First-principles data

ordered LiTa0.5Nb0.5O3 in Amm2, No. 38, (0 1 0) surface, 13.3 Å film by LDA → ionization energy 7.86 eV
LiBiSeTe in Pmn21, (100) surface, 8.9 Å film by LDA → ionization energy 5.12 eV
cuprite cuprous oxide, (1 1 1) surface, 5.0 Å film by HSE03 → ionization energy 5.94 eV; vs measured: ionisation energy = 5.62 eV (cuprite, simple cubic, (111) face, 300 K, photoemission with 6 eV laser light)
BaCl2 in P-62m, (10-10) surface, 13.8 Å film by PBEsol → ionization energy 6.86 eV
Sb2S3 in P-3m1, sheet, 2 layers by HSE06@PBE → ionization energy 5.83 eV
Sr2ScVO6 in I4/m, (100) surface, 11.1 Å film by LDA → ionization energy 6.11 eV
3C-gallium phosphide, (1 1 0) surface, 17.3 Å film by PBEsol+D3(BJ) → ionization energy 5.31 eV; vs measured: ionisation energy = 5.98 eV (single crystal, (110) face, 1x1 surface)
cesium triiodide in Pnma, No. 62, (0 1 0) surface, 10.2 Å film by PBEsol → ionization energy 5.60 eV
CdI2-type magnesium bromide, 2D sheet, 1 layer by HSE06@PBE → ionization energy 8.12 eV
hafnium oxide in P4_2/nmc, No. 137, (1 0 0) surface, 8.9 Å film by r2SCAN → ionization energy 5.33 eV
Si3GeSn2 in Imm2, No. 44, (1 0 0) surface, 6.2 Å film, hydrogen-capped by HSE06@PBE → ionization energy 4.95 eV
silver cobalt oxide in R-3m, No. 166, (11-20) surface, 5.7 Å film by LDA → ionization energy 4.81 eV
aluminum tantalate in C2/m, No. 12, (1 0 0) surface, 5.8 Å film by PBEsol → ionization energy 7.68 eV
Y3In2N5 in R-3m, (11-20) surface, 6.9 Å film by r2SCAN → ionization energy 3.64 eV
γ-gallium selenide in R3m, No. 160, 2D sheet, 3 layers by rev-vdW-DF2 (remark: doubtful) → ionization energy 5.47 eV; vs measured: GaSe (P-6m2): ionisation energy = 5.4 eV (ultraviolet photoemission in ultrahigh vacuum)
SrBiS2F, sheet by HSE06 → ionization energy 5.59 eV
GaAlN2 in P3m1, (11-20) surface, 7.9 Å film by PBE → ionization energy 5.69 eV
orthorhombic ZnSiN2 in Pna21, (100) surface, 7.9 Å film by PBE → ionization energy 5.55 eV
InAlO3 in R3m, No. 160, (11-20) surface, 8.1 Å film by LDA → ionization energy 6.77 eV
SrMgO2 in Pnma, No. 62, (0 0 1) surface, 10.8 Å film by PBEsol → ionization energy 5.60 eV
aluminum antimonide in F-43m, No. 216, (1 1 0) surface, 8.8 Å film by rVV10 → ionization energy 4.93 eV; vs measured: ionisation energy = 5.15 eV (single crystal, (110) face, photoelectric threshold)
Rh2O3(II)-type alumina, (1 0 0) surface, 10.6 Å film by HSE06 → ionization energy 7.23 eV
Mg2Pt3O8 in R-3m, No. 166, (0001) surface, 9.7 Å film by HSE06@PBE → ionization energy 8.34 eV
ordered In0.5Ga0.5S in P-3m1, No. 164, 2D sheet, 1 layer by HSEsol (remark: doubtful) → ionization energy 6.85 eV
HfThSi2O8 in I-4m2, No. 119, (1 0 0) surface, 6.9 Å film by HSE06 → ionization energy 8.10 eV
In2Al3P4As in Imm2, (100) surface, 6.0 Å film by HSE06@PBE → ionization energy 5.85 eV
vacancy-ordered double perovskite Rb2SnBr6 in Fm-3m, (111) surface, 18.4 Å film by PBE → ionization energy 6.30 eV
delafossite LaCuO2 in R-3m, No. 166, (11-20) surface, 7.6 Å film by PBE → ionization energy 3.58 eV
Ga3P2Sb in Imm2, No. 44, (0 1 0) surface, 18.2 Å film by HSE06 → ionization energy 4.93 eV
ZrSiO4 in I41/amd, (110) surface, 7.0 Å film by LDA → ionization energy 8.07 eV
cubic cesium zirconium iodide, (1 1 1) surface, 13.3 Å film by PBEsol → ionization energy 5.59 eV
InGaAlAs3 in P6_3mc, No. 186, (10-10) surface, 3.5 Å film by r2SCAN → ionization energy 5.34 eV